First-principles data

| Crystal | Symmetry | System | Theory | Volume per atom [Å^3/atom] | lab value |
|---|---|---|---|---|---|
| ZnMg$_2$Se$_2$Te | I-4m2, tetragonal | - | SevenNet-0 (machine-learned potential) | 28.0 | - |
| zinc monosulfide | P3m1, trigonal | - | PET-OMAD-S (machine-learned potential) | 19.2 | ZnS (10-layer polytype, P63mc): volume 19.76 Å³/atom (diffraction) |
| NiPd$_3$Ti$_2$Ge$_3$ | Amm2, orthorhombic | (001) biaxial strain, ε = -1.5% | SevenNet-l3i5 (machine-learned potential) | 15.3 | - |
| TlPtF3 | Pm-3m | - | TM | 16.2 | - |
| AlTaK$_2$O$_6$ | I4/mmm, tetragonal | - | PBEsol | 11.9 | - |
| Ni$_3$Ir$_8$ | C2/m, monoclinic | uniaxial [001] strain of +1.5% | PET-OMat-S (machine-learned potential) | 13.7 | - |
| Bi$_2$Cu$_4$CoPt$_5$ | Cm, monoclinic | - | PBEsol | 15.3 | - |
| InKP$_2$S$_7$ | C2, monoclinic | P = 0.5 GPa | HSE06 | 25.5 | InKP2S7 (C2) at ambient pressure: volume 24.74 Å³/atom (diffraction) |
| Au$_2$MgF$_8$ | I422, tetragonal | - | LDA | 12.6 | Au2MgF8 (P21/c): volume 14.02 Å³/atom (diffraction) |
| Ti6Co5Ir | Immm | -1% uniaxial strain along [010] | PET-OMat-S (machine-learned potential) | 13.6 | - |
| scheelite-type NaO$_4$I | I4$_1$/a, tetragonal | (001) biaxial strain, ε = +1% | PET-OMAD-S (machine-learned potential) | 14.6 | unstrained NaO4I (I41/a): volume 14.18 Å³/atom (diffraction) |
| Hf5TaAg2 | P-4m2 | - | PET-MAD-S 1.6 (machine-learned potential) | 19.7 | - |
| PdHf$_2$N | Cmcm, orthorhombic | uniaxial [100] strain of +3% | r²SCAN | 15.2 | - |
| WFe3Si2 | P4/mmm | at 6 GPa | r²SCAN | 10.9 | - |
| Bi$_3$Cd$_4$Cs | P4/mmm, tetragonal | - | PBEsol | 32.3 | - |
| CuFeS2 | I-4 | +4.5% uniaxial strain along [001] | PBEsol | 17.0 | unstrained CuFeS2 (I-42d): volume 18.22 Å³/atom (diffraction) |
| copper metagermanate | P2$_1$/c, monoclinic | (001) biaxial strain, ε = +1.5% | r²SCAN | 10.5 | unstrained CuGeO3 (Pmma): volume 11.95 Å³/atom (diffraction) |
| Sc$_3$Si | Pm-3m, cubic | - | PBEsol | 19.2 | - |
| GdZnSi | P-6m2 | - | MACE-MPA-0 (machine-learned potential) | 20.1 | - |
| In$_3$Al$_4$As$_4$Bi$_3$ | R3m, rhombohedral | - | SevenNet-0 (machine-learned potential) | 30.1 | - |
| beta-tetrathiafulvalene (C$_6$H$_4$S$_4$) | - | P = 0.5 GPa | r2SCAN+rVV10 | 13.5 | C6H4S4 (P-1) at ambient pressure: volume 14.46 Å³/atom (100 K, diffraction) |
| Pt$_4$SeS$_5$Te$_2$ | P1, triclinic | - | r2SCAN+D3(BJ) | 20.2 | - |
| InZn$_2$Nb | P4/mmm, tetragonal | - | MS-B86bl | 16.8 | - |
| Ga$_2$CoHf | Cmcm, orthorhombic | (100) biaxial strain, ε = +2% | r²SCAN | 15.2 | unstrained Ga2CoHf (I4mm): volume 15.17 Å³/atom (diffraction) |
| CH$_3$GeNO | Pnma, orthorhombic | P = 2 GPa | r2SCAN+D3(BJ) | 10.9 | - |
| fluorite-type gold dialuminide | - | (111) biaxial strain, ε = +1% | r²SCAN | 18.2 | unstrained AuAl2 (Fm-3m): volume 18.00 Å³/atom (diffraction) |
| ZrTa4Mo | Amm2 | +3% biaxial strain in the (010) plane | CHGNet 0.3.0 (machine-learned potential) | 18.9 | - |
| BiInCs$_2$I$_6$ | Fm-3m, cubic | - | r²SCAN | 49.7 | - |
| MnSeTe | P3m1, trigonal | - | rVV10 | 23.9 | - |
| Al$_3$NiRu$_2$U$_3$ | P-62m, hexagonal | - | PBEsol | 17.3 | - |
| Pt$_5$Os$_4$ | I4/mmm, tetragonal | - | r2SCAN+rVV10 | 14.6 | - |
| SnZnGePAs | P1, triclinic | - | PET-OMAD-S (machine-learned potential) | 21.4 | - |